Formula	Symmetry	Case	Functional	Remark	Result	expt.
C$_{38}$H$_{40}$Cl$_6$N$_6$O$_2$S$_2$	P$\bar{1}$	at 0.5 GPa	rVV10	-	reciprocal of the direction-averaged inverse hole effective mass 0.917 m_e	-
C$_6$H$_8$Ga$_2$O$_4$	P$\bar{1}$	-	r²SCAN+D3(BJ)	doubtful	reciprocal of the direction-averaged inverse hole effective mass 1.262 m_e	-
MgO$_6$SrTaY	F$\bar{4}$3m	in the BaMgYTaO$_6$ lattice	optB86b-vdW	-	reciprocal of the direction-averaged inverse hole effective mass 1.175 m_e	-
Ga$_2$SeSi	I$\bar{4}$2d	-	PBEsol	-	reciprocal of the direction-averaged inverse hole effective mass 0.169 m_e; Hill-averaged shear modulus G$_H$ 34.32 GPa; Young's modulus (Voigt–Reuss–Hill average) 86.92 GPa; single-crystal elastic constant C11 92.21 GPa; single-crystal elastic constant C12 48.74 GPa	-
BiGa$_2$Ir$_4$Nb$_4$Sb	I$\bar{4}$	+6.75% [110]/[001] shear strain	PBEsol	-	reciprocal of the direction-averaged inverse hole effective mass 0.499 m_e; strain energy E$_s$ 20.83 meV per atom; shearing stress (τ) 5.184 GPa	-
GaAl4P2As3	I-4m2	-	r2SCAN	-	reciprocal of the direction-averaged inverse hole effective mass 0.279 m_e; Hill-averaged shear modulus G$_H$ 48.93 GPa; Young's modulus (Voigt–Reuss–Hill average) 122.3 GPa; single-crystal elastic constant C11 156.3 GPa; single-crystal elastic constant C12 29.19 GPa	-
HgIn$_4$P$_4$S	R3m	-	r2SCAN	-	reciprocal of the direction-averaged inverse hole effective mass 0.175 m_e	-
Mg$_2$O$_7$Ta$_2$	C2/m	-	r2SCAN	-	reciprocal of the direction-averaged inverse hole effective mass 1.567 m_e; median optical excitation energy 9.217 eV	-
CO$_2$	P4$_2$/mnm	-	r²SCAN+D3(BJ)	doubtful	reciprocal of the direction-averaged inverse hole effective mass 3.006 m_e	-
Br$_2$CSe$_4$	Pna2$_1$	-	rVV10	-	reciprocal of the direction-averaged inverse hole effective mass 3.275 m_e	-
C$_6$H$_2$B$_2$Cl$_2$O$_4$	P$\bar{1}$	at 4 GPa	vdW-DF2	doubtful	reciprocal of the direction-averaged inverse hole effective mass 1.456 m_e	-
cubic perovskite Br$_3$CsPb	-	-0.5% [110] uniaxial strain	PBEsol	-	reciprocal of the direction-averaged inverse hole effective mass 0.130 m_e; strain energy E$_s$ 0.048 meV per atom; applied uniaxial stress (σ > 0 for tension) -0.070 GPa	unstrained Br3CsPb (Pnma): hole mass = 0.24 m_e (single crystal, angle-resolved photoelectron spectroscopy)